| Crystal | Space group | Case | Functional | Remark | Result | observed |
|---|---|---|---|---|---|---|
| NaAgLiRhH6 | F-43m | - | PBEsol+DMFT | - | computed energy gap 2.43 eV | - |
| InNaTe2 | #140 | - | r2SCAN | - | V/N 31.8 Å^3/atom | volume = 31.53 Å³/atom (diffraction) |
| Ag2S3Sc2Se | #5 | - | PBEsol | - | computed E_g^dir 1.954 eV | - |
| Ca4PbTe5 | #139 | P = 0.5 GPa | PET-OMAD-S (machine-learned potential) | - | V/N 31.3 Å^3/atom | - |
| AgCoSc2 | #123 | - | r²SCAN+SOC | - | average DOS within approximately ±0.2 eV of the Fermi level 0.590 states/eV per atom; max. atomic spin moment m_s 1.372 μ_B; maximum absolute site-resolved orbital moment m_orb 0.045 μ_B | - |
| O2Si | #14 | biaxial ε_∥ = +0.75%, (100) plane | non-SCC DFTB (tight binding) | - | strain energy 0.026 meV/atom; ⟨σ_∥⟩ (tension positive) 0.267 GPa | - |
| O6Sr2TeZn | #12 | - | HISS | - | computed energy gap 4.42 eV | band gap = 4.14 eV (powder, 298 K, diffuse reflectance) |
| FH3K2Mg | #71 | biaxial ε_∥ = +2%, (001) plane | LDA | - | V/N 14.8 Å^3/atom | - |
| BaMg2Zn | #160 | - | HSE06 | - | computed energy gap 0.00 eV | - |
| BaMgO2 | #152 | - | HSE06 | - | computed energy gap 4.79 eV | - |
| BiLi2O4Tl | #121 | - | r2SCAN | doubtful: two programs disagree under PBEsol | length of lattice vector c 7.371 Å | - |
| B2NSb | #122 | - | PET-MAD-S 1.6 (machine-learned potential) | - | formation enthalpy 0.43 eV per atom | - |
| GeSi | #187 | biaxial ε_∥ = +0.5%, (0001) plane | LDA | - | strain energy 0.661 meV/atom; ⟨σ_∥⟩ (tension positive) 1.038 GPa | - |
| Ti2Se | P63/mmc | -1.2% biaxial strain in the (0001) plane | PBEsol | - | V/N 16.7 Å^3/atom | unstrained Ti2Se (Pnnm): volume = 16.46 Å³/atom (diffraction) |
| ZnSiN2 | R3m | at 20 GPa | r²SCAN+D3(BJ) | - | lattice parameter a 2.956 Å; length of lattice vector c 15.11 Å; ρ_calc 5.294 g cm⁻³; average nearest-neighbor distance 1.733 Å; minimum first-shell coordination distance d_min of N 1.614 Å; maximum first-shell bond length around nitrogen 1.995 Å | - |
| Al4S2SiSn | #82 | - | DD-RSH-CAM | - | computed E_g^dir 1.807 eV | - |